{"compound": "CsFe2O4", "space_group": "I-4", "method": "r2SCAN+U", "volume [Å³/atom]": 19.2}
{"compound": "K2VAsO5", "space_group": "Pm", "method": "r2SCAN", "volume [Å³/atom]": 17.6}
{"compound": "Ti9O", "space_group": "C2/m", "method": "PBE", "volume [Å³/atom]": 16.0}
{"compound": "NbMoN2", "space_group": "P6_3/mmc", "method": "PBE", "volume [Å³/atom]": 10.5}
{"compound": "CsRb2KS4", "space_group": "C2", "method": "r2SCAN+rVV10", "volume [Å³/atom]": 35.6}
{"compound": "ScGe", "space_group": "Pnma", "method": "PBE", "volume [Å³/atom]": 19.3}
{"compound": "PTO", "space_group": "R-3", "method": "r2SCAN+rVV10", "volume [Å³/atom]": 15.2, "experiment": "PbTiO3 (P4mm): volume = 12.62 Å³/atom (298 K, diffraction)"}
{"compound": "YCoNi4", "space_group": "Pmc2_1", "method": "r2SCAN", "volume [Å³/atom]": 13.4}
{"compound": "YAsSe", "space_group": "P4/nmm", "method": "r2SCAN", "volume [Å³/atom]": 22.3}
{"compound": "NiRuF7", "space_group": "Imma", "method": "r2SCAN+U", "volume [Å³/atom]": 14.4}
{"compound": "EuLu3Al4", "space_group": "I4/mmm", "method": "r2SCAN", "volume [Å³/atom]": 22.4}
{"compound": "Li3Co2Fe2O8", "space_group": "C2/m", "method": "PBE+U", "volume [Å³/atom]": 9.2}
{"compound": "KTiS2", "space_group": "R-3m", "method": "r2SCAN", "volume [Å³/atom]": 21.0}
{"compound": "KIrF6", "space_group": "P42/m", "method": "r2SCAN", "volume [Å³/atom]": 16.1}
{"compound": "KBaSb2O6", "space_group": "Fm-3m", "method": "r2SCAN", "volume [Å³/atom]": 13.9}
{"compound": "Tl2CdSnTe4", "space_group": "I-42m", "method": "r2SCAN", "volume [Å³/atom]": 34.0, "experiment": "volume = 32.02 Å³/atom (175 K, diffraction)"}